DFT results

Formula & Space group & System & Theory & Remark & Result & measured \\
\hline
Sb$_{8}$Se$_{6}$Te$_{5}$S & - & free-standing 2D crystal, biaxial in-plane strain ε = +2% & LDA & - & effective mass of electrons 0.19 m0 & - \\
TiHfCN & P3m1 & - & PBEsol & - & D(E) averaged from about 0.2 eV below to about 0.2 eV above E$_{F}$ 0.565 states/eV per atom; mean magnitude of the group velocity on the Fermi surface 3.193 10⁵ m/s; orientationally averaged unscreened plasma frequency 4.044 eV; ħω_p,ab 3.692 eV; ħω_p,c 4.670 eV; direction-averaged resistivity scaling figure of merit (ρ$_{0λ}$) 11.34 10⁻¹⁶ Ω m² & - \\
bismuth manganese iron oxide Bi$_{2}$MnFeO$_{6}$ & R3 & +3% (0001) biaxial strain & LDA & - & D(E) averaged from about 0.2 eV below to about 0.2 eV above E$_{F}$ 0.415 states/eV per atom; spin polarization ratio near the Fermi energy -97.02 %; maximum spin magnetic moment on a single atom 3.506 μB & - \\
ordered Mg$_{0.5}$Zn$_{0.5}$Se & P3m1 & - & HSE06@PBE & - & computed VBM–CBM gap 2.64 eV & - \\
indium gallium antimonide InGa$_{2}$Sb$_{3}$ & C222$_{1}$ & - & PBEsol & doubtful & calculated density 5.618 g/cm^3 & - \\
ruthenium cobalt silicide RuCoSi$_{2}$ & P2$_{1}$ & -3% (001) biaxial strain & PBEsol & - & maximum spin magnetic moment on a single atom 0.000 μB; energy difference ΔE with respect to the unstrained lattice 23.61 meV/atom; mean in-plane stress σ$_{∥}$ (positive = tensile) -11.37 GPa & - \\
ordered Hf$_{0.5}$Zr$_{0.5}$O$_{2}$ & P$\bar{4}$m2 & - & PBE & - & enthalpy of formation -3.39 eV atom⁻¹ & - \\
CsCl-type RuTi & - & - & PET-OMat-S (machine-learned potential) & - & G$_{VRH}$ 108.5 GPa; E$_{Hill}$ 276.9 GPa; single-crystal elastic constant C11 400.7 GPa; single-crystal elastic constant C12 109.2 GPa; single-crystal elastic constant C44 88.89 GPa; Poisson's ratio (Hill) 0.276 & - \\
CrVO4-type PVO$_{4}$ & - & (001) in-plane biaxial strain of -2.25%, no out-of-plane cell relaxation & r2SCAN & - & maximum spin magnetic moment on a single atom 1.883 μB; mean in-plane stress σ$_{∥}$ (positive = tensile) -8.348 GPa & PVO4 (Cmcm): ordered moment = 0.8 μB (for V, at 2 K, by neutron diffraction, on a powder) \\
intermetallic TaWRe & Amm2 & - & MACE-MPA-0 (machine-learned potential) & - & V/N 16.3 Å^3/atom & - \\
ordered Sn$_{0.625}$Si$_{0.375}$ & P1 & - & LDA & - & V/N 24.9 Å^3/atom & - \\
zinc-blende aluminum antimonide & - & - & PET-OMat-S+D3(BJ) (machine-learned potential) & - & empirically estimated Vickers hardness 4.259 GPa; polycrystalline P-wave velocity 4.643 km/s; transverse elastic wave velocity in the polycrystal 2.579 km/s; Θ$_{D}$ (elastic) 278.0 K & Knoop hardness = 4 GPa, longitudinal speed of sound = 4.85 km/s (298 K), transverse speed of sound = 2.84 km/s, Debye temperature = 292 K (referred to 0 K) \\
AgAlTe2 & I-42d & - & r2SCAN & without LO-TO splitting & highest optical phonon frequency at Γ 313 cm⁻¹ & - \\
ordered In$_{0.5}$Al$_{0.5}$Sb & P3m1 & - & PET-OMat-S (machine-learned potential) & without LO-TO splitting & highest optical phonon frequency at Γ 289 cm⁻¹ & - \\
SiSn & C2/m & - & PBEsol & - & transverse elastic wave velocity in the polycrystal 2.881 km/s; Θ$_{D}$ (elastic) 318.6 K & - \\
tungsten molybdenum oxide W$_{2}$MoO$_{9}$ & Cmmm & (010) in-plane biaxial strain of +2%, no out-of-plane cell relaxation & PET-MAD-S 1.6 (machine-learned potential) & - & energy difference ΔE with respect to the unstrained lattice 16.24 meV/atom; mean in-plane stress σ$_{∥}$ (positive = tensile) 8.451 GPa & - \\
lanthanum indium nitride LaIn$_{2}$N$_{3}$ & P$\bar{3}$m1 & 33% unlike-species pairs, P3m1 ordering & PBEsol & - & total energy minus that of the P$\bar{3}$m1 configuration in which 33% of pairs are unlike 3.043 meV/atom & - \\
Si$_{2}$C$_{3}$ & I$\bar{4}$m2 & -2.4% [001] uniaxial strain & GFN1-xTB (tight binding) & - & effective mass of electrons 0.54 m0 & - \\
InB$_{3}$N$_{2}$P$_{2}$ & Imm2 & - & PBE+D3(BJ) & - & computed VBM–CBM gap 0.36 eV & - \\
anatase-type tin dioxide & - & +2% [001] uniaxial strain & LDA & - & frequency of the lowest Γ-point optical mode (negative values denote imaginary frequencies) 147.4 cm⁻¹; average high-frequency dielectric constant 4.110 & unstrained SnO2 (P42/mnm): electronic permittivity = 4.1 (approximate value) \\
WMo3S3Se5 & P3m1 & -3.6% biaxial strain in the (0001) plane & PBE+D3(BJ) & - & V/N 17.7 Å^3/atom & - \\
C15 TaV2 & Fd-3m & +1.5% uniaxial strain along [001] & PET-MAD-S 1.6 (machine-learned potential) & - & energy difference ΔE with respect to the unstrained lattice 2.300 meV/atom; uniaxial stress (+ tensile, − compressive) 3.371 GPa & - \\
ordered HgSe$_{0.5}$Te$_{0.5}$ & R3m & -1% [0001] uniaxial strain & Stillinger-Weber (force field) & - & V/N 30.7 Å^3/atom & - \\
MnNiSe2 & P-3m1 & at 2.5 GPa & PBE & - & D(E) averaged from about 0.2 eV below to about 0.2 eV above E$_{F}$ 0.479 states/eV per atom; mean magnitude of the group velocity on the Fermi surface 3.688 10⁵ m/s; spin polarization ratio near the Fermi energy 25.98 %; maximum spin magnetic moment on a single atom 3.321 μB & - \\